Simulation summary

Q: What does SCAN+rVV10 give for orthorhombic intermetallic YGa (Cmcm)?
A: The volume is 23.4 Å³/atom.
Experiment gives it a volume of 23.79 Å³/atom (diffraction).